DFT results

1. (11-1) Be24Zn7GeTe32 surface in Cm: r2SCAN E_surf 0.33 J m⁻²
2. FeMn2NaO6 in C2/m: PBE0 max. atomic moment 3.99 Bohr magnetons, saturation magnetization 0.09 T, lowest energy among non-FM spin configurations, referenced to FM -40 meV per magnetic atom
3. NiO2 in Pnnm: r2SCAN V/N 8.6 Å³ per atom
4. CoFe2 in I4/mmm: r2SCAN shear modulus G 105 GPa, Young's modulus 268 GPa
5. HfCu6Zn2Ga4 in Immm: r2SCAN net magnetic moment μ 0.00 μB per atom
6. Bi2HgO4 in C2/m: r2SCAN+rVV10 crystal density 9.88 g/cm³, ΔE vs. competing phases 12 meV atom⁻¹, cohesive energy of the solid 3.54 eV/atom
7. MoTaAgS4 in Pmma: r2SCAN+rVV10 shear modulus G 23 GPa, Young's modulus 59 GPa
8. Ta2S3 in P21/m: r2SCAN bulk modulus K 95 GPa
9. Al2SbAs in Pmn21: the study of doping limits (r2SCAN+rVV10, against HSE06's band edges) p-type doping limit relative to the valence band maximum -0.98 eV, depth of the n-type pinning level below the bottom of the conduction band -0.22 eV
10. (110) AgBi2SbO10Te2 surface in P-1: r2SCAN E_surf 0.32 J m⁻²
11. MgBaGeO4 in P63: r2SCAN crystal density 4.44 g/cm³, ΔE vs. competing phases 33 meV atom⁻¹, cohesive energy of the solid 5.33 eV/atom
12. (131) OsRu2Zr3B3 surface in Amm2: r2SCAN E_surf 2.72 J m⁻²
13. In8Cd15Cu8BPS31 in P1: r2SCANh net magnetic moment μ 0.00 μB per atom
14. (10-12) Co3Nb2Ge surface in P63/mmc: r2SCAN E_surf 2.47 J m⁻²
15. CrCaBa2O6 in Fm-3m, element: O: r2SCAN+U energy to create one oxygen vacancy on a crystal facet -0.05 eV
16. SnBeF4 in P3: r2SCAN+rVV10 net magnetic moment μ 0.00 μB per atom
17. coesite (SiO2): r2SCAN V/N 11.5 Å³ per atom [expt.: volume = 11.38 Å³/atom (diffraction)]
18. (321) NiZr4Ge surface in I422, non-spin-polarized: PBEsol E_surf 2.00 J m⁻²
19. (100) Au5Ca6Sb surface in Immm: r2SCAN E_surf 0.65 J m⁻²
20. NiCuZn2 in P4/mmm, (102) surface, slab: large: r2SCAN hydrogen adsorption energy calculated with the r²SCAN functional -0.58 eV, energy of adsorption of CH3 (r²SCAN meta-GGA) 0.64 eV, atomic hydrogen adsorption energy minus CH3 adsorption energy from the r²SCAN meta-GGA -1.22 eV
21. MoNb11Sr8Tl4O39N in P1: r2SCANh net magnetic moment μ 0.00 μB per atom
22. (10-10) Ni7Lu3B2 surface in P63/mmc, non-spin-polarized: r2SCAN electron work function 3.74 eV
23. Al2Zn11Mg10Si21P44 in C2: LAK calculated energy band gap 1.94 eV
24. AlNi4Mg12Ca2LiO20 in P-1: r2SCAN+U+rVV10 max. atomic moment 1.65 Bohr magnetons, saturation magnetization 0.00 T, lowest energy among non-FM spin configurations, referenced to FM -107 meV per magnetic atom